TiSnPt₂S₈ (titanium tin platinum sulfide) in #12, biaxial ε∥ = +1.2%, (001) plane | GFN1-xTB (tight binding) (remark: doubtful: it relaxed to a cell whose proportions differ from the given one's by over 8%) | electron effective mass: 1.00 electron masses
Cs₂FCl in #166 | DFT-PBE | bulk modulus: 16 GPa
intermetallic WMo₆ in #69 | DFT-PBEsol | longest distance from W to its first shell of neighbours: 2.724 Å
laffittite (AgHgAsS₃), +1% equibiaxial strain in (001), other strain components zero | DFT-PBE | mean distance to the nearest neighbour: 2.382 Å | shortest distance from As to its first shell of neighbours: 2.287 Å | longest distance from As to its first shell of neighbours: 2.336 Å
IrCo2Ni in R-3m, on the lattice of FeCo2Ni | DFT-PBE (remark: doubtful) | magnetic moment: 0.98 μB per atom
YSc₂InN₄ (yttrium scandium indium nitride) in #119, biaxial ε∥ = -1%, (001) plane | DFT-PBE | energy relative to the unstrained cell: 2.848 meV/atom | mean in-plane stress, positive in tension: -3.518 GPa
In₃Al₂GaSe₆ (indium aluminum gallium selenide), atomically thin sheet, uniaxial Δa/a0 = +1.5%, with a the shortest lattice vector | HSE06@PBE (remark: doubtful) | ionization energy: 6.58 eV
Hf₃Sn₃N₈ (hafnium tin nitride) in #166, biaxial ε∥ = +1%, (112̄0) plane | r²SCAN+rVV10 | calculated smallest direct gap: 0.495 eV
Ag in #225 | DFT (r2SCAN) | volume: 17.3 Å³ per atom; vs experiment: volume = 17.06 Å³/atom (diffraction)
VPtTe₄ (vanadium platinum telluride) in #10 | LAK | magnetic moment: 0.30 μB per atom
ordered Sn₀.₅Si₀.₅O₂ in #164 | DFT-PBE | calculated band gap: 1.67 eV
Pb₂ZrSnO₆ (lead zirconium tin oxide) in #160, pressurized to 7.5 GPa | DFT-PBEsol | density: 8.880 g/cm³ | mean distance to the nearest neighbour: 2.101 Å | shortest distance from Pb to another atom: 2.464 Å